First-principles data

[PBE] CoCuPt2 in I-4m2: theoretical band gap = 0.00 eV
[PBE] MgNi6Si6 in P6/mmm: volume = 12.2 Å³/atom
[HSE06@PBE] KLaO2 in R-3m: theoretical smallest direct gap = 5.345 eV
[SevenNet-l3i5 (machine-learned potential)] AuCoIn in P63/mmc: bulk modulus = 129 GPa
[r2SCAN] Co3Ni2Si10 in C2/m, -2% uniaxial strain along [100]: density of states within about 0.4 eV of the Fermi level = 0.202 states/eV per atom, energy relative to the unstrained cell = 4.314 meV/atom, uniaxial stress, positive in tension = -5.711 GPa
[PBEsol+D3(BJ)] O3Sn2Zn in C2/m (remark: doubtful: it includes the strain energy of another functional's geometry): formation energy = -1.31 eV/atom
[PET-OMat-S (machine-learned potential)] rock-salt SrS in Fm-3m, at 3 GPa: volume = 26.4 Å³/atom; vs expt.: SrS (Fm-3m) at ambient pressure: volume = 27.26 Å³/atom (diffraction)
[vdW-DF2] Ba2NbO6Ru in P4/mmm, +1.5% biaxial strain in the (110) plane: net magnetic moment = 0.12 μB/atom
[PET-MAD-S 1.6 (machine-learned potential)] Mg2Pb3S4Se in Imm2, +1% biaxial strain in the (001) plane: volume = 24.3 Å³/atom
[r2SCAN] NiRu in P4/mmm: density of states within about 0.2 eV of the Fermi level = 1.239 states/eV per atom, mean Fermi velocity = 4.122 10⁵ m/s
[PET-MAD-S 1.6 (machine-learned potential)] Si5Sn in P3m1, +1% biaxial strain in the (0001) plane (remark: without LO-TO splitting): highest zone-center phonon frequency = 492 cm-1
[PBE] NbVO4 in Pmn21, +2.25% uniaxial strain along [010], other dimensions held: density of states within about 0.4 eV of the Fermi level = 0.425 states/eV per atom, spin polarisation near the Fermi level = 70.64 %, largest spin moment on one atom = 1.696 μB
[optB88-vdW] TiCrC in P3m1: net magnetic moment = 0.12 μB/atom
[LAK] Ag2O2Pd in Immm, +1.5% shear strain between [010] and [001]: energy relative to the unstrained cell = 0.105 meV/atom, shear stress = 0.171 GPa
[PBEsol] Na4O4Pt in I4/m (remark: doubtful: it includes the strain energy of another functional's geometry): formation energy = -1.17 eV/atom
[PBE] SiGe in Pmma: lattice constant a = 3.956 Å, lattice constant b = 3.962 Å, lattice constant c = 5.597 Å, density = 3.812 g/cm³, mean distance to the nearest neighbour = 2.405 Å, shortest distance from Ge to its first shell of neighbours = 2.424 Å
[PBE+D3(BJ)] zirconium(IV) chloride in P2/c, -3% uniaxial strain along [010] (remark: without LO-TO splitting): highest zone-center phonon frequency = 396 cm-1
[rev-vdW-DF2] CSi4Sn in P3m1, +1.6% biaxial strain in the (0001) plane: density of states within about 0.2 eV of the Fermi level = 0.161 states/eV per atom
[AM05] Co3Pd in R-3m: net magnetic moment = 1.40 μB/atom
[GW (G0W0@PBE)] InAl2As3 in I-4m2: theoretical band gap = 1.90 eV
[PBE] FeLi2N6Os in R-3, at 4 GPa: change in volume = -2.964 %
[PBEsol] Pb2SnHfO6 in P4/mmm, on the lattice of Pb2SnTiO6: hole mass (harmonic mean over directions) = 0.451 m_e
[PBE] MoN3Ta2 in P-62m: density = 12.19 g/cm³, mean distance to the nearest neighbour = 2.070 Å, lattice constant a = 5.197 Å, lattice constant c = 2.911 Å, mean distance from the Mo site to its 3 nearest neighbours = 2.021 Å
[PBE] ordered CdSe0.5Te0.5 in P3m1, on the lattice of Hg2SeTe: theoretical band gap = 0.22 eV
[SevenNet-0 (machine-learned potential)] ordered Zn0.5Cd0.5CuF4 in Cccm: volume = 12.0 Å³/atom
[PBEsol] ordered In0.5Ga0.5N in Cm, +3.6% shear strain between [100] and [010]: theoretical band gap = 0.38 eV; vs expt.: In0.5Ga0.5N (alloy, wurtzite, P63mc): band gap = 1.75 eV (film, 295 K, optical absorption)
[MS2] ordered Sc0.5In0.5N in P4/mmm, +1.5% uniaxial strain along [001]: theoretical smallest direct gap = 0.966 eV
[RPBE] cesium hexafluoroantimonate in R-3: theoretical smallest direct gap = 4.300 eV
[PBEsol] Ge5PbSi4 in Imm2: density = 4.931 g/cm³, mean distance to the nearest neighbour = 2.432 Å, lattice constant a = 4.003 Å, lattice constant b = 4.020 Å, lattice constant c = 28.57 Å, mean distance from the Pb site to its 4 nearest neighbours = 2.627 Å
[PBEsol0] CrBr2 in C2/m, at 3 GPa (remark: not the ground state): largest spin moment on one atom = 3.792 μB
[PBE+D3(BJ)] lithium tetraiodoaluminate in P2_1/m: energy relative to the P-4m2 order = -156.3 meV/atom
[PBE] Cu2MgSe2 in P-4m2 (remark: without LO-TO splitting): highest zone-center phonon frequency = 272 cm-1